ZnSeO3 (Pbca): calculated and measured properties

### Volume
| source | value | notes |
|---|---|---|
| rVV10 | 13.77 Å³/atom | calculated |
| PET-OMATPES (a learned potential that was trained on r2SCAN), at its own relaxed structure and not DFT's | 13.45 Å³/atom | calculated |
| r2SCAN meta-GGA | 13.51 Å³/atom | calculated |
| rev-vdW-DF2 | 13.54 Å³/atom | calculated |
| PBE0 | 13.89 Å³/atom | calculated |
| DFT (PBEsol) | 13.44 Å³/atom | calculated |
| MACE-MPA-0 (a learned potential that was trained on PBE), at its own relaxed structure and not DFT's | 14.33 Å³/atom | calculated |
| revTPSS | 13.8 Å³/atom | calculated |
| DFT-LDA | 12.65 Å³/atom | calculated |
| HSE06 hybrid DFT | 13.81 Å³/atom | calculated |
| SCAN | 13.36 Å³/atom | calculated |
| r2SCAN+D4 | 13.23 Å³/atom | calculated |
| BEEF-vdW | 14.66 Å³/atom | calculated |
| DFT (PBE) | 14.46 Å³/atom | calculated |
| expt. | 13.40 Å³/atom | diffraction |